First-principles data

formula  symmetry  system  measured  method  remark  result
Ba2WO5  No. 62  -  band gap 3.9 eV (powder, UV-vis diffuse reflectance)  DSH  -  calculated widest gap near the Fermi level 5.503 eV; calculated gap between filled and empty levels 5.503 eV
Li3LuBr6  No. 5  neutral V_Li (site 3 of 3), supercell size: 30 atoms, reference: pure elements  -  mBEEF  doubtful: it includes the strain energy of another functional's geometry  formation energy 4.46 eV
Pt5Cu  No. 12  (100) surface plane, 5.8-Å-thick slab  -  r2SCAN meta-GGA  -  mean distance to the nearest neighbour 2.666 Å; distance between the film's outermost nuclei 3.697 Å; shortest distance between two atoms 2.657 Å
Cs2CuBrCl6  No. 139  -  -  HSE06 hybrid DFT  -  calculated band gap 1.59 eV
Fe3GaAl2  No. 123  (110) surface plane, 8.1-Å-thick slab  -  HISS  -  calculated band gap 0.00 eV
VPt3S2Se6  No. 6  2D sheet, 1L nanosheet  -  rVV10  -  magnetic moment 0.08 μB/atom
BaAuAgGe2  No. 119  neutral Au_i, 25-atom simulation cell  -  SCAN+rVV10  -  density of states within about 0.4 eV of the Fermi level 0.346 states/eV per atom
Ni2SeS3  No. 164  2D sheet, 2 monolayers  -  optB88-vdW  doubtful  work function 5.49 eV